DFT results

Calculations on GaB2P2Sb (P3m1) with r2SCAN meta-GGA yield a lattice parameter a of 3.600 Å, a lattice constant c of 8.909 Å, a calculated density of 4.569 g/cm³ and an average nearest-neighbor distance of 2.121 Å.
With optB88-vdW, we obtain for CaAuAs (P-6m2, #187) a formation energy from the elements of -0.9 eV atom⁻¹.
Calculations on Nb5Cr (Cmmm, #65) (at 20 GPa) with HSE06 hybrid DFT yield a calculated bandgap of 0.0 eV.
Calculations on HfZr2VN4 (P2/m) with HSE06 hybrid DFT yield a calculated bandgap of 0.0 eV.
With DFT (PBEsol), we obtain for LaGd2Al3Te6 (P1, #1) a compression modulus of 56 GPa.
Calculations on TaNbCN (Pmma) with PET-OMat-S (machine-learned potential) yield a formation energy from the elements of -0.8 eV atom⁻¹.
Calculations on HfTiIr2Zn2Ga2 (P-4m2, #115) with r2SCAN meta-GGA yield a formation energy from the elements of -0.6 eV atom⁻¹.
Calculations on half-Heusler ZrIrSb with SCAN yield an average volume per atom of 21 Å³ per atom.
Calculations on Al4GaP4As (Imm2) with AK13 yield an average electron effective mass of 0.41 mₑ.
With HSE06 hybrid DFT, we obtain for SrZnSeO5 (C2/c) a calculated density of 5.267 g/cm³, an average nearest-neighbor distance of 1.892 Å, a lattice parameter a of 6.562 Å, a lattice parameter b of 9.181 Å, a lattice constant c of 7.085 Å and an angle β between the conventional lattice vectors a and c of 112.8 degrees.
Calculations on BaPbO3 (Imma, #74) with HSE06 hybrid DFT yield an average volume per atom of 16 Å³ per atom. In experiments on it, the volume is 15.44 Å³/atom (diffraction).
Calculations on ZrRhAu2 (P4/mmm, #123) with PET-OMat-S (machine-learned potential) yield an average volume per atom of 17 Å³ per atom.
With vdW-DF3-opt2, we obtain for RbAuH2I4 (I222, #23) an average volume per atom of 33 Å³ per atom.
Calculations on YInSc2Te2 (P4mm, #99) (+1.6% biaxial strain in the (001) plane, other dimensions held) with PET-OMat-S (machine-learned potential) yield a wavenumber of the lowest-lying optical phonon at the Brillouin zone centre (negative if imaginary) of 24.84 cm-1.
With mBEEF, we obtain for La2ZnGe (Fm-3m) an electronic DOS in a window of about ±0.2 eV centered on the Fermi energy of 0.671 states/eV per atom and an average band velocity magnitude at EF of 3.776 10⁵ m/s.
With vdW-DF2, we obtain for Ir2CuZn (P4mm, #99) (+1.5% uniaxial strain along [100], other dimensions held) a calculated bandgap of 0.0 eV.
With r2SCAN meta-GGA, we obtain for tetragonal LaVO4 (I41/amd) (at 4.5 GPa) an average volume per atom of 15 Å³ per atom. When LaVO4 (P21/c) at ambient pressure is measured, the volume is 13.90 Å³/atom (293 K, diffraction).
With MACE-MPA-0 (machine-learned potential), we obtain for SrBiPO6 (P312, #149) an average volume per atom of 14 Å³ per atom.
Calculations on Mg5TiAl2 (C222, #21) with r2SCAN meta-GGA yield a wavenumber of the lowest-lying optical phonon at the Brillouin zone centre (negative if imaginary) of 109.2 cm-1.
With DFT (PBEsol), we obtain for SrAlF6 (Fm-3m, #225) (+2.4% biaxial strain in the (001) plane) an electronic DOS in a window of about ±0.2 eV centered on the Fermi energy of 1.700 states/eV per atom, a strain energy Es of 8.116 meV atom⁻¹ and a half-trace of the in-plane stress tensor (compression negative) of 2.638 GPa.
With SOGGA11, we obtain for SrTa2Si2C (P4/mmm, #123) (on the lattice of SrMo2Si2C) an electronic DOS in a window of about ±0.2 eV centered on the Fermi energy of 0.410 states/eV per atom.
Calculations on Sc3Pb (Pm-3m) with HSE06 hybrid DFT (remark: without LO-TO splitting) yield a top zone-centre optical mode of 168 cm-1.
With WC, we obtain for GaBAs2 (R3m, #160) (+0.5% biaxial strain in the (10-10) plane) a calculated bandgap of 0.3 eV.
With B3PW91, we obtain for MgCN2 (R-3m, #166) a calculated Eg (direct) of 2.516 eV.
With DFT (PBEsol), we obtain for KNaTeCl6 (P312, #149) (remark: doubtful) a hole effective mass (harmonic mean over directions) of 3.420 mₑ.
Calculations on B2 NiAl (+1% uniaxial strain along [110]) with r2SCAN meta-GGA yield a calculated bandgap of 0.0 eV. When unstrained NiAl (CsCl structure, Pm-3m) is measured, the band gap is 0 eV (metallic, no gap).
Calculations on Sb2S2Se (R-3m) (at 3 GPa) with CHGNet 0.3.0+D3(BJ) (machine-learned potential) (remark: doubtful: it relaxed to a cell whose proportions differ from the given one's by over 8%) yield an average volume per atom of 22 Å³ per atom.
Calculations on Ca2Pd2Si (Immm) with PET-OMAD-S (machine-learned potential) yield a formation energy from the elements of -0.8 eV atom⁻¹.
Calculations on Mg2LaNbO6 (R3, #146) with HSE06+BSE (remark: doubtful) yield a binding energy of the lowest Q = 0 exciton of 0.995 eV, an excitation energy of the lowest-lying bright excitonic state of 4.277 eV and an index of refraction n at a wavelength of 589 nm accounting for electron-hole attraction of 2.157.
Calculations on Ga3AlP2Sb2 (Cmm2, #35) with HSE06 hybrid DFT yield a formation energy from the elements of -0.3 eV atom⁻¹.
Calculations on Zn2GeSiSb4 (I-42m, #121) with PET-OMat-S (machine-learned potential) yield a compression modulus of 47 GPa.
Calculations on YPdLi4 (F-43m, #216) with r2SCAN meta-GGA yield an average volume per atom of 17 Å³ per atom.